Computed values

manganese bismuth (P63/mmc, No. 194), +2.4% (0001) biaxial strain / r2SCAN / calculated band gap 0.00 eV; vs experiment: unstrained MnBi (low-temperature phase, NiAs type, P63/mmc): band gap = 0 eV (metallic, no gap)
Sn2SiC (R3m) / LDA / density of states within about 0.2 eV of the Fermi level 0.223 states/eV per atom / mean Fermi velocity 3.718 10⁵ m/s
intermetallic Pt3Fe (Pm-3m, No. 221), at the lattice parameters of Ni3Fe / PBE / elastic Debye temperature 505.1 K
ScGaN2 (P3m1) / PBE0 / calculated band gap 2.78 eV
copper tin oxide (CuSnO2) (P4mm, No. 99), +3% [100] uniaxial strain / PBE / density of states within about 0.2 eV of the Fermi level 0.461 states/eV per atom / mean Fermi velocity 3.275 10⁵ m/s
strontium ruthenium niobium oxide (Sr2RuNbO6) (P4/mmm, No. 123), +2% (001) biaxial strain / PBE / strain normal to the (001) plane -0.856 %
stannite-type Cu2CdSnTe4 / PET-OMat-S+D3(BJ) (machine-learned potential) (remark: without LO-TO splitting) / top optical phonon 190 cm-1; vs experiment: highest zone-centre phonon = 196 cm⁻¹ (powder, Raman)
NaAsF4 (Cmcm, No. 63) / PBEsol (remark: doubtful) / hole mass (harmonic mean over directions) 4.606 m_e
Ca6SnPbO2 (Fm-3m) / r2SCAN (remark: doubtful: it includes the strain energy of another functional's geometry) / energy of formation -1.77 eV/atom
α-germanium monosulfide / LDA / volume 18.8 Å³/atom; vs experiment: volume = 20.48 Å³/atom (diffraction)
intermetallic Fe2PtNi (Pmmm, No. 47), +3% (001) biaxial strain / PBEsol / net moment 1.63 μB/atom
WRuO4 (P-6m2) / vdW-DF2 / net moment 0.06 μB/atom
lead hafnium zirconium oxide (Pb3HfZr2O9) (P3m1, No. 156), +3% (0001) biaxial strain / LAK / hole mass (harmonic mean over directions) 1.841 m_e / energy relative to the unstrained cell 22.16 meV/atom / mean in-plane stress, positive in tension 8.011 GPa
strontium lead fluoride (Sr3PbF8) (Cmmm, No. 65), at the lattice parameters of Ca3PbF8 / HSE06@PBE / calculated band gap 6.43 eV
platinum diphosphide (C2/c, No. 15) / PBEsol (remark: doubtful) / bulk modulus 143 GPa
ordered MgS0.5Se0.5 (P-4m2, No. 115) / MACE-MPA-0 (machine-learned potential) / volume 25.3 Å³/atom
vanadium iron nickel sulfide (V2FeNiS2) (Pm, No. 6) / PBE / net moment 0.15 μB/atom
ordered Ta0.5Nb0.5O2 (Cmmm, No. 65), pressurized to 3 GPa / PBEsol / volume 11.5 Å³/atom
tungsten titanium silicide (WTi3Si4) (Pmm2, No. 25), -1.5% [001] uniaxial strain / PET-MAD-S 1.6 (machine-learned potential) / volume 14.6 Å³/atom
gallium(II) telluride, two-dimensional crystal / PBE (remark: without LO-TO splitting) / top optical phonon 269 cm-1
copper indium gallium oxide (Cu2InGaO4) (C2/m, No. 12), pressurized to 7.5 GPa / mBJ / mean electron mass 0.57 m_e
Ta4VFe5B5 (Pmmn) / PBE / net moment 0.20 μB/atom
SiC7 (P-43m) / MACE-MPA-0 (machine-learned potential) / volume 6.8 Å³/atom
intermetallic Au2In3Sn (R3m, No. 160) / PET-OMAD-S (machine-learned potential) / energy of formation -0.22 eV/atom